First-principles data

Formula & Space group & measured & Method & Mean atomic volume [A^3/atom] \\
\hline
cubic strontium difluoride & Fm$\bar{3}$m & volume = 16.26 Å³/atom (diffraction) & PBEsol & 16 \\
TlAsSe2 & P21/c & volume = 27.29 Å³/atom (293 K, diffraction) & PBE+D3 & 27 \\
monoclinic nickel diphosphide & - & volume = 14.50 Å³/atom (diffraction) & PBEsol & 14 \\
PrLuSe$_{3}$ & Cmcm & volume = 25.67 Å³/atom (193 K, diffraction) & LDA & 25 \\